{"compound": "thallium molybdate (Tl₂MoO₄)", "space_group": "C2", "method": "r²SCAN", "bandgap pressure coefficient αP [meV/GPa]": -172, "calculated volume deformation potential of the band gap aV [eV]": 3.87, "calculated change in the smallest direct energy gap per unit volumetric strain [eV]": 3.84, "bulk modulus [GPa]": 22.5}
{"compound": "AgPtF5", "space_group": "C2/c", "method": "r²SCAN", "bandgap pressure coefficient αP [meV/GPa]": 0.6, "calculated volume deformation potential of the band gap aV [eV]": -0.02, "calculated change in the smallest direct energy gap per unit volumetric strain [eV]": -0.17, "bulk modulus [GPa]": 34.4}
{"compound": "BaZn₃In₂O₇", "space_group": "P6₃mc", "method": "r²SCAN", "bandgap pressure coefficient αP [meV/GPa]": 27.2, "calculated volume deformation potential of the band gap aV [eV]": -3.40, "calculated change in the smallest direct energy gap per unit volumetric strain [eV]": -3.40, "bulk modulus [GPa]": 125}
{"compound": "C₁₀H₁₅Br₂Cl₃O", "space_group": "P2₁", "method": "r²SCAN+rVV10", "bandgap pressure coefficient αP [meV/GPa]": -65.1, "calculated volume deformation potential of the band gap aV [eV]": 0.75, "calculated change in the smallest direct energy gap per unit volumetric strain [eV]": 0.46, "bulk modulus [GPa]": 11.5}
{"compound": "Sr(BF₄)(PF₆)", "space_group": "P6̄2m", "method": "r²SCAN", "bandgap pressure coefficient αP [meV/GPa]": 85.5, "calculated volume deformation potential of the band gap aV [eV]": -4.02, "calculated change in the smallest direct energy gap per unit volumetric strain [eV]": -4.02, "bulk modulus [GPa]": 47.0}
{"compound": "LiAuI₄", "space_group": "P2₁/c", "method": "r²SCAN+rVV10", "bandgap pressure coefficient αP [meV/GPa]": -97.5, "calculated volume deformation potential of the band gap aV [eV]": 1.66, "calculated change in the smallest direct energy gap per unit volumetric strain [eV]": 1.20, "bulk modulus [GPa]": 17.0}
{"compound": "Li2PbO3", "space_group": "C2/c", "method": "r²SCAN", "bandgap pressure coefficient αP [meV/GPa]": 26.1, "calculated volume deformation potential of the band gap aV [eV]": -2.16, "calculated change in the smallest direct energy gap per unit volumetric strain [eV]": -2.69, "bulk modulus [GPa]": 82.7}
{"compound": "C₈H₁₃I₂NO", "space_group": "P2₁", "method": "r²SCAN+rVV10", "bandgap pressure coefficient αP [meV/GPa]": -46.0, "calculated volume deformation potential of the band gap aV [eV]": 0.46, "calculated change in the smallest direct energy gap per unit volumetric strain [eV]": 0.11, "bulk modulus [GPa]": 10.1}
{"compound": "C₁₄H₈AgN₃O₃", "space_group": "P1̄", "method": "r²SCAN+rVV10", "bandgap pressure coefficient αP [meV/GPa]": 100, "calculated volume deformation potential of the band gap aV [eV]": -1.38, "calculated change in the smallest direct energy gap per unit volumetric strain [eV]": -1.33, "bulk modulus [GPa]": 13.8}
{"compound": "tarbuttite (zinc hydroxyphosphate)", "method": "r²SCAN", "bandgap pressure coefficient αP [meV/GPa]": 32.6, "calculated volume deformation potential of the band gap aV [eV]": -2.29, "calculated change in the smallest direct energy gap per unit volumetric strain [eV]": -2.21, "bulk modulus [GPa]": 70.2}
{"compound": "calcium indate (CaIn₂O₄)", "space_group": "Pnma", "method": "r²SCAN", "bandgap pressure coefficient αP [meV/GPa]": 32.4, "calculated volume deformation potential of the band gap aV [eV]": -4.80, "calculated change in the smallest direct energy gap per unit volumetric strain [eV]": -4.72, "bulk modulus [GPa]": 148}
{"compound": "AgSnGeO₅", "space_group": "C2/c", "method": "r²SCAN", "bandgap pressure coefficient αP [meV/GPa]": 7.2, "calculated volume deformation potential of the band gap aV [eV]": -0.84, "calculated change in the smallest direct energy gap per unit volumetric strain [eV]": -0.30, "d ln M/d ln V": 0.03, "bulk modulus [GPa]": 117}
{"compound": "FeInF3", "space_group": "I4/mcm", "method": "r²SCAN+U", "bandgap pressure coefficient αP [meV/GPa]": -13.7, "calculated volume deformation potential of the band gap aV [eV]": 1.04, "calculated change in the smallest direct energy gap per unit volumetric strain [eV]": 1.00, "d ln M/d ln V": 0.06, "bulk modulus [GPa]": 75.8}
{"compound": "A-type terbium(III) oxide", "method": "r²SCAN", "remark": "4f levels left out", "bandgap pressure coefficient αP [meV/GPa]": 12.1, "calculated volume deformation potential of the band gap aV [eV]": -1.81, "bulk modulus [GPa]": 149, "lab value": "Tb2O3 (C-type cubic bixbyite, Ia-3): bulk modulus 148 GPa (powder, 300 K, high-pressure XRD)"}
{"compound": "Zn2TiF8", "space_group": "C2/m", "method": "r²SCAN", "bandgap pressure coefficient αP [meV/GPa]": -8.8, "calculated volume deformation potential of the band gap aV [eV]": 0.65, "calculated change in the smallest direct energy gap per unit volumetric strain [eV]": 0.33, "bulk modulus [GPa]": 74.1}
{"compound": "double perovskite NaLaMgTeO₆", "method": "r²SCAN", "bandgap pressure coefficient αP [meV/GPa]": 56.2, "calculated volume deformation potential of the band gap aV [eV]": -7.38, "calculated change in the smallest direct energy gap per unit volumetric strain [eV]": -7.52, "bulk modulus [GPa]": 131}
{"compound": "SrP₆N₁₂H₄", "space_group": "Fmm2", "method": "r²SCAN", "bandgap pressure coefficient αP [meV/GPa]": 45.3, "calculated volume deformation potential of the band gap aV [eV]": -4.52, "calculated change in the smallest direct energy gap per unit volumetric strain [eV]": -5.25, "bulk modulus [GPa]": 99.6}
{"compound": "calcium chloride iodide (CaICl)", "space_group": "C2/m", "method": "r²SCAN+rVV10", "bandgap pressure coefficient αP [meV/GPa]": -106, "calculated volume deformation potential of the band gap aV [eV]": 1.52, "calculated change in the smallest direct energy gap per unit volumetric strain [eV]": 1.28, "bulk modulus [GPa]": 14.4}
{"compound": "γ-glycine (C2H5O2N)", "space_group": "P31", "method": "r²SCAN+rVV10", "bandgap pressure coefficient αP [meV/GPa]": -36.7, "calculated volume deformation potential of the band gap aV [eV]": 1.15, "calculated change in the smallest direct energy gap per unit volumetric strain [eV]": 1.04, "bulk modulus [GPa]": 31.2}
{"compound": "C₁₂H₁₃CdNO₆S₂", "space_group": "P2₁", "method": "r²SCAN+rVV10", "bandgap pressure coefficient αP [meV/GPa]": -161, "calculated volume deformation potential of the band gap aV [eV]": 2.31, "calculated change in the smallest direct energy gap per unit volumetric strain [eV]": 2.31, "bulk modulus [GPa]": 14.3}
{"compound": "C₁₀H₁₁NO₄S", "space_group": "P1̄", "method": "r²SCAN+rVV10", "bandgap pressure coefficient αP [meV/GPa]": -64.8, "calculated volume deformation potential of the band gap aV [eV]": 0.58, "calculated change in the smallest direct energy gap per unit volumetric strain [eV]": 0.64, "bulk modulus [GPa]": 9.0}
{"compound": "BaPt(SO₄)₂", "space_group": "C2/m", "method": "r²SCAN", "bandgap pressure coefficient αP [meV/GPa]": -21.7, "calculated volume deformation potential of the band gap aV [eV]": 0.46, "calculated change in the smallest direct energy gap per unit volumetric strain [eV]": 0.44, "bulk modulus [GPa]": 21.2}
{"compound": "La₂ScSbO₇", "space_group": "Imma", "method": "r²SCAN", "bandgap pressure coefficient αP [meV/GPa]": 36.0, "calculated volume deformation potential of the band gap aV [eV]": -6.01, "calculated change in the smallest direct energy gap per unit volumetric strain [eV]": -6.06, "bulk modulus [GPa]": 167}
{"compound": "Cs₂MnV₂O₆Br₂", "space_group": "Cmm2", "method": "r²SCAN+U", "bandgap pressure coefficient αP [meV/GPa]": -127, "calculated volume deformation potential of the band gap aV [eV]": 2.30, "calculated change in the smallest direct energy gap per unit volumetric strain [eV]": 2.18, "d ln M/d ln V": 0.11, "bulk modulus [GPa]": 18.1}